{"compound": "Mn2CoAl", "space_group": "F-43m", "system": "+3% shear strain between [110] and [001]", "method": "optB86b-vdW", "remark": "doubtful: the run may have ended in a false, metastable or unconverged electronic or spin state", "maximum site-projected spin moment [μ_B]": 2.875}
{"compound": "tetragonal Na2MoOF5", "space_group": "I4mm, tetragonal", "method": "LDA+U+SOC", "maximum site-projected spin moment [μ_B]": 0.896, "maximum magnitude of the site-projected orbital moment [μ_B]": 0.069}
{"compound": "orthorhombic CuSiO3", "space_group": "Pmma, orthorhombic", "method": "LDA+U", "remark": "not the ground state", "maximum site-projected spin moment [μ_B]": 0.697}
{"compound": "rhombohedral NaNiCl3", "space_group": "R-3, rhombohedral", "method": "WC", "maximum site-projected spin moment [μ_B]": 1.488}
{"compound": "orthorhombic CsCoS2", "space_group": "Immm, orthorhombic", "system": "-1.2% [001] uniaxial strain", "method": "DFT-HSE06", "maximum site-projected spin moment [μ_B]": 2.750, "strain energy Es [meV atom⁻¹]": 0.250, "uniaxial tensile stress (negative in compression) [GPa]": -0.225}
{"compound": "cubic ErPtSb", "space_group": "F-43m, cubic", "method": "HSE12", "maximum site-projected spin moment [μ_B]": 3.023}
{"compound": "tetragonal VGeO4", "space_group": "I-4, tetragonal", "system": "-1% [001] uniaxial strain", "method": "MS-PBEl", "maximum site-projected spin moment [μ_B]": 0.950}
{"compound": "trigonal Hf3V2CN4", "space_group": "P3m1, trigonal", "system": "at the lattice parameters of Nb3V2CN4", "method": "optB86b-vdW", "remark": "doubtful", "maximum site-projected spin moment [μ_B]": 0.152}
{"compound": "tetragonal EuAgTeF", "space_group": "P4/nmm, tetragonal", "system": "at the lattice parameters of EuAgSeF", "method": "BEEF-vdW", "maximum site-projected spin moment [μ_B]": 6.661}
{"compound": "rhombohedral NiCN2", "space_group": "R-3m, rhombohedral", "method": "PBEsol0", "maximum site-projected spin moment [μ_B]": 1.627}
{"compound": "orthorhombic FeTaO4", "space_group": "F222, orthorhombic", "method": "AM05", "maximum site-projected spin moment [μ_B]": 3.705, "measured": "FeTaO4 (P42/mnm): ordered moment 2.96 μB (for Fe, 77 K)"}
{"compound": "trigonal InGeCrF6", "space_group": "P3, trigonal", "system": "at the lattice parameters of InSnCrF6", "method": "DFT-HSE06", "maximum site-projected spin moment [μ_B]": 2.578}
{"compound": "2H-VTe2", "system": "at the lattice parameters of MoTe2", "method": "DFT-HSE06", "maximum site-projected spin moment [μ_B]": 1.413}
{"compound": "FeC2N2S2", "space_group": "P-1", "method": "DFT-HSE06", "maximum site-projected spin moment [μ_B]": 3.414, "measured": "FeC2N2S2 (C2/m): ordered moment 4.95 μB (for Fe, 10 K, neutron powder diffraction)"}
{"compound": "monoclinic CuCl3", "space_group": "C2/m, monoclinic", "method": "HSE06+D3(BJ)", "maximum site-projected spin moment [μ_B]": 0.775}
{"compound": "wolframite-type NiMoO4", "method": "PBEsol+SOC", "remark": "not the ground state", "maximum site-projected spin moment [μ_B]": 1.513, "maximum magnitude of the site-projected orbital moment [μ_B]": 0.155, "measured": "NiMoO4 (C2/m): ordered moment 1.45 μB (for Ni, 1.5 K, neutron powder diffraction)"}
{"compound": "tetragonal Cu2MnSiSe4", "space_group": "I-42m, tetragonal", "system": "at the lattice parameters of Cu2CdSiSe4", "method": "TASK", "maximum site-projected spin moment [μ_B]": 4.481}
{"compound": "Ni2SiO4 spinel", "system": "+1.6% equibiaxial strain in (110), other strain components zero", "method": "DFT-r2SCAN", "maximum site-projected spin moment [μ_B]": 1.689, "strain energy Es [meV atom⁻¹]": 7.488, "average in-plane stress (tensile positive) [GPa]": 7.783, "measured": "unstrained Ni2SiO4 (Pnma): ordered moment 2.03 μB (for Ni, 2 K, neutron powder diffraction)"}
{"compound": "FeGa2S4", "space_group": "P-42m", "method": "HSE12s", "remark": "not the ground state", "maximum site-projected spin moment [μ_B]": 3.609}
{"compound": "monoclinic Mg2VO4", "space_group": "C2/m, monoclinic", "method": "HISS", "maximum site-projected spin moment [μ_B]": 0.854}
{"compound": "EuOH", "space_group": "R-3m", "method": "optPBE-vdW", "maximum site-projected spin moment [μ_B]": 6.081}
{"compound": "Ba2FeO2F2", "space_group": "I4/mmm", "system": "on the lattice of Sr2FeO2F2", "method": "DFT-HSE06", "maximum site-projected spin moment [μ_B]": 3.550}
{"compound": "cubic Fe2Co", "space_group": "Fd-3m, cubic", "method": "DFT-PBEsol", "maximum site-projected spin moment [μ_B]": 1.845}
{"compound": "B19 TiAu", "method": "r2SCAN+SOC", "maximum site-projected spin moment [μ_B]": 0.885, "maximum magnitude of the site-projected orbital moment [μ_B]": 0.004, "measured": "ordered moment 0.15 μB (orthorhombic Pmma, for Ti, neutron diffraction)"}
{"compound": "monoclinic NiWO4", "space_group": "P2/c, monoclinic", "system": "+1.5% equibiaxial strain in (010), other strain components zero", "method": "DFT-r2SCAN", "remark": "not the ground state", "maximum site-projected spin moment [μ_B]": 1.692, "strain energy Es [meV atom⁻¹]": 5.911, "average in-plane stress (tensile positive) [GPa]": 5.750, "measured": "NiWO4 (P2/c): ordered moment 2.25 μB (for Ni, by neutron diffraction, on a single crystal)"}
{"compound": "orthorhombic Ca2FeO3", "space_group": "Immm, orthorhombic", "method": "BEEF-vdW", "remark": "not the ground state", "maximum site-projected spin moment [μ_B]": 3.526}
{"compound": "NiVF6", "space_group": "R-3", "method": "r2SCAN+rVV10", "remark": "not the ground state", "maximum site-projected spin moment [μ_B]": 1.729}
{"compound": "orthorhombic MgVO3", "space_group": "Cmcm, orthorhombic", "system": "-3% [001] uniaxial strain", "method": "r2SCAN+SOC", "maximum site-projected spin moment [μ_B]": 1.012, "maximum magnitude of the site-projected orbital moment [μ_B]": 0.010}
{"compound": "CuC4N2H4Cl2", "space_group": "C2/m", "system": "at 1.5 GPa", "method": "PBEsol+D3(BJ)", "maximum site-projected spin moment [μ_B]": 0.523}
{"compound": "tetragonal Tl2MnSnS4", "space_group": "I-42m, tetragonal", "method": "PBEsol+SOC", "maximum site-projected spin moment [μ_B]": 4.210, "maximum magnitude of the site-projected orbital moment [μ_B]": 0.005}
{"compound": "tetragonal Cs2MoF5", "space_group": "P4/mmm, tetragonal", "system": "+1.5% equibiaxial strain in (001), other strain components zero", "method": "r2SCAN+D3(BJ)-ATM", "remark": "not the ground state", "maximum site-projected spin moment [μ_B]": 1.948, "strain energy Es [meV atom⁻¹]": 1.254, "average in-plane stress (tensile positive) [GPa]": 0.571}
{"compound": "HfV3N2", "space_group": "Amm2", "system": "on the lattice of HfZr3N2", "method": "DFT-HSE06", "maximum site-projected spin moment [μ_B]": 2.089}